{"formula": "Fe5SiC", "sg": "Cmc2_1", "xc": "DFT-r2SCAN", "magnetic moment [μB per atom]": 1.7}
{"formula": "BaCa3Ni", "sg": "Pm-3m", "xc": "DFT-r2SCAN", "magnetic moment [μB per atom]": 0.1}
{"formula": "CaCuIrO5", "sg": "P1", "xc": "DFT-r2SCAN", "magnetic moment [μB per atom]": 0.1}
{"formula": "NiPtAu2", "sg": "P4mm", "xc": "DFT-r2SCAN", "magnetic moment [μB per atom]": 0.0}
{"formula": "NpTeI", "sg": "Pmmn", "xc": "r2SCAN+rVV10", "magnetic moment [μB per atom]": 0.0}
{"formula": "Sc3Ga3Si", "sg": "Imm2", "xc": "DFT-r2SCAN", "magnetic moment [μB per atom]": 0.1}
{"formula": "Mo2Co3Rh3", "sg": "P-6m2", "xc": "DFT-r2SCAN", "magnetic moment [μB per atom]": 0.0}
{"formula": "BiNiAtO6", "sg": "P-31c", "xc": "r2SCAN+U", "magnetic moment [μB per atom]": 0.0}
{"formula": "Cs2NiBr5", "sg": "I4mm", "xc": "r2SCAN+U+rVV10", "magnetic moment [μB per atom]": 0.1}
{"formula": "CePu4O10", "sg": "I4/mmm", "xc": "DFT-r2SCAN", "magnetic moment [μB per atom]": 0.0}
{"formula": "KEuBr3", "sg": "Cmcm", "xc": "r2SCAN+rVV10", "magnetic moment [μB per atom]": 1.4}
{"formula": "YCo4B", "sg": "P6/mmm", "measured": "saturation moment per atom = 0.45 μB (4.2 K, magnetization isotherms up to 9 T)", "xc": "DFT-r2SCAN", "magnetic moment [μB per atom]": 0.8}
{"formula": "Sr3LaCd4", "sg": "P4/mmm", "xc": "DFT-r2SCAN", "magnetic moment [μB per atom]": 0.0}
{"formula": "Mn2PtAu4", "sg": "C2/m", "xc": "DFT-r2SCAN", "magnetic moment [μB per atom]": 1.3}
{"formula": "La2CoIn8", "sg": "P4/mmm", "xc": "DFT-r2SCAN", "magnetic moment [μB per atom]": 0.0}
{"formula": "MnAuTe2", "sg": "P2_1/m", "xc": "r2SCAN+rVV10", "magnetic moment [μB per atom]": 0.0}
{"formula": "Ta2VAu2", "sg": "I4/mmm", "xc": "DFT-r2SCAN", "magnetic moment [μB per atom]": 0.0}
{"formula": "Sr6Ca2MnFe7O24", "sg": "Cmm2", "xc": "r2SCAN+U", "magnetic moment [μB per atom]": 0.8}
{"formula": "BaSrAg", "sg": "I4mm", "xc": "DFT-r2SCAN", "magnetic moment [μB per atom]": 0.0}
{"formula": "K2EuF6", "sg": "Immm", "xc": "DFT-r2SCAN", "magnetic moment [μB per atom]": 0.6}
{"formula": "Na3YPu2Te6", "sg": "C2/m", "xc": "r2SCAN+rVV10", "magnetic moment [μB per atom]": 0.0}
{"formula": "C10H16CaCuO10", "sg": "P-1", "xc": "r2SCAN+rVV10", "magnetic moment [μB per atom]": 0.0}
{"formula": "Mg2Co3P", "sg": "P6_3/mmc", "xc": "DFT-r2SCAN", "magnetic moment [μB per atom]": 0.0}
{"formula": "PbMnI4", "sg": "C2/m", "xc": "r2SCAN+U+rVV10", "magnetic moment [μB per atom]": 0.0}
{"formula": "EuAgSeF", "sg": "P4/nmm", "xc": "DFT-r2SCAN", "magnetic moment [μB per atom]": 1.7}
{"formula": "BaYbAsCl", "sg": "R3m", "xc": "r2SCAN+rVV10", "magnetic moment [μB per atom]": 0.0}
{"formula": "FeCo6Ga3", "sg": "P2_1/m", "xc": "DFT-r2SCAN", "magnetic moment [μB per atom]": 1.1}
{"formula": "NaRuO(AsO4)", "sg": "C2/c", "xc": "DFT-r2SCAN", "magnetic moment [μB per atom]": 0.0}
{"formula": "Sc2Co5ZnB2", "sg": "P4/mbm", "xc": "DFT-r2SCAN", "magnetic moment [μB per atom]": 0.0}
{"formula": "AmV2(P2O7)2", "sg": "P-1", "xc": "r2SCAN+U", "magnetic moment [μB per atom]": 0.5}
{"formula": "Hf4CoPd", "sg": "P4/mcc", "xc": "DFT-r2SCAN", "magnetic moment [μB per atom]": 0.0}
{"formula": "Cs2NpS2Cl2", "sg": "I4/mmm", "xc": "r2SCAN+rVV10", "magnetic moment [μB per atom]": 0.0}